Simulation summary

DFT-PBE gives a sheet of ordered Sn0.5Ge0.5O2 an electron affinity of 5.68 eV.
MACE-MPA-0 (machine-learned potential) gives PbZn5S3Se3 in P3m1 (remark: without LO-TO splitting) a top optical phonon of 311 cm⁻¹.
DFT-r2SCAN predicts that Ni2Cu3Al5 in P4/mmm (remark: doubtful: the k-mesh, or the interpolation on it, may be too coarse) has a density of states within about 0.2 eV of the Fermi level of 0.272 states/eV per atom.
SevenNet-l3i5 (machine-learned potential) predicts that TiRuO3 in No. 161 has a volume of 10.4 Å³ per atom.
DFT-r2SCAN gives MgSiAs2O8 in No. 38 (uniaxially strained by +1% along [010]) a mean electron mass of 0.41 electron masses.
DFT (LDA) gives CrBC in No. 166 (remark: doubtful: it includes the strain energy of another functional's geometry) an energy of formation of 0.30 eV per atom.
DFT-PBEsol predicts that TaP in No. 109 (uniaxially strained by -3% along [100]) (remark: without LO-TO splitting) has a top optical phonon of 412 cm⁻¹. Measurements on unstrained TaP (I41md) find a highest zone-centre phonon of 411 cm⁻¹ (single crystal, Raman at room temperature).
SevenNet-l3i5 (machine-learned potential) predicts that CoPt3Cu3 in No. 44 ((001)-plane biaxial strain: +1.5%) has an energy relative to the unstrained cell of 4.033 meV/atom and a mean in-plane stress, positive in tension of 3.304 GPa.